First-principles data

With r2SCAN+rVV10, we obtain for zinc blende BrLi a volume per atom of 24.5 Å3/atom. Experimentally, BrLi (Fm-3m) has a volume of 20.81 Å³/atom (diffraction).
With r2SCAN+rVV10, we obtain for MoO6Pb2Pd (space group P21/m) a volume per atom of 16.0 Å3/atom.
With HSE06, we obtain for B2Be2O5 (space group Cmc21) a volume per atom of 7.1 Å3/atom.
Calculations on K2PdC2 (space group P-3m1) with r²SCAN yield a volume per atom of 23.8 Å3/atom.
With r²SCAN, we obtain for CaN7 (space group R-3m) a volume per atom of 21.4 Å3/atom.
With r²SCAN, we obtain for Ba3Nb5O15 (space group P4/mbm) a volume per atom of 13.8 Å3/atom.
Calculations on Ge3Nb4V (space group I4/mcm) with r²SCAN yield a volume per atom of 16.2 Å3/atom.
Calculations on Cs2C2O4 (space group Pbam) with r2SCAN+rVV10 yield a volume per atom of 18.1 Å3/atom. Measurements on Cs2C2O4 (P21/c) find a volume of 19.46 Å³/atom (diffraction).
Calculations on C3InK5N6 (space group P1) with r2SCAN+rVV10 yield a volume per atom of 17.9 Å3/atom.
With r²SCAN, we obtain for MnFe6Si (space group Pm-3) a volume per atom of 11.8 Å3/atom.
With PBEsol, we obtain for BCo10Ni2P11 (space group Pm) a volume per atom of 10.9 Å3/atom.
Calculations on Ba3O9Pt2Ti (space group P63/mmc) with r²SCAN yield a volume per atom of 13.6 Å3/atom.
Calculations on CdMg2Te5Zn2 (space group I-4m2) with r2SCAN+rVV10 yield a volume per atom of 31.5 Å3/atom.
With r²SCAN, we obtain for AlFO3Zn2 (space group P41) a volume per atom of 10.4 Å3/atom.
Calculations on 2H-BaNiO3 with r²SCAN yield a volume per atom of 13.2 Å3/atom. Experimentally, BaNiO3 (P63/mmc) has a volume of 13.20 Å³/atom (diffraction).
With r²SCAN, we obtain for CaAl2ThO6 (space group Pmn21) a volume per atom of 10.5 Å3/atom.